UPaRaO6 (P4/nmm) | r²SCAN+U | computed band gap 2.5 eV
TiRaO3 (Cmcm) | DD-r²SCANH with spin-orbit coupling | computed band gap 5.7 eV
Cu2BrCl (P-4m2) | HSE06 | computed band gap 2.3 eV
OsCrBr8 (C2) | r²SCAN+rVV10 | computed band gap 0.3 eV
VAg2LiO4 (I-42m) | HSE06 | computed band gap 2.9 eV
Fe2BaS3 (Amm2) | HSE06 | computed band gap 2.0 eV; vs lab value: Fe2BaS3 (Cmcm): band gap = 0.16 eV (Arrhenius fit of resistivity)
La3Ni5Zn4 (Cm), no spin | r2SCAN | computed band gap 0.0 eV
BaZnAl (Pnma) | LDA | computed band gap 0.0 eV
H6ONa2F6 (C2/m) | r²SCAN+rVV10 | computed band gap 7.4 eV
Sr3Re2O7 (I4/mmm) | r²SCAN+rVV10 | computed band gap 1.2 eV
Li3Al2P3O12 (C2) | r2SCAN | computed band gap 5.5 eV
TlIO3 (R3m) | HSE06 | computed band gap 3.7 eV
Mg2Cu2Se2S (R3m) | DD-RSH-CAM with spin-orbit coupling | computed band gap 2.6 eV
RhScS3 (C2/m) | HSE06 | computed band gap 2.1 eV
MgNiRuGe (F-43m) | r2SCAN | computed band gap 0.0 eV
In2CdSeS3 (Imm2) | HSE06 | computed band gap 1.8 eV
InAuTl2Se4 (I4/mcm) | HSE06 | computed band gap 0.2 eV
Au2BrCl (I41md) | G0W0 with spin-orbit coupling | computed band gap 2.5 eV
MgHf3H8 (Pm-3m) | HSE06 | computed band gap 0.0 eV
AlTlS2 (C2/c) | HSE06 | computed band gap 2.2 eV
AsOBr3 (Pnma) | r²SCAN+D4 | computed band gap 2.4 eV
MnB2O4 (C222) | r²SCAN+U | computed band gap 3.9 eV
PbIF (Pnma) | HSE06 | computed band gap 3.6 eV
TlHoTe2 (R-3m) | PBE (remark: 4f levels left out) | computed band gap 0.7 eV
ScHo3S6 (R3) | r²SCAN+rVV10 (remark: 4f levels left out) | computed band gap 2.5 eV
RbZn4Sb3 (P4/mmm) | r²SCAN+rVV10 | computed band gap 0.0 eV
6R-PbI2 | HSE06 | computed band gap 2.9 eV; vs lab value: PbI2 (hexagonal, P-3m1): band gap = 2.3 eV (300 K, direct)
(PH3Cl)(ICl2) (P1) | r²SCAN+D4 | computed band gap 2.6 eV
LuAuSi (P-6m2) | r2SCAN | computed band gap 0.0 eV
GaCuBr4 (P-42c) | HSE06 | computed band gap 3.3 eV
CdMg3Ba2As4 (C222) | HSE06 | computed band gap 1.1 eV
V2Ni3O6 (P-1) | r²SCAN+U | computed band gap 1.6 eV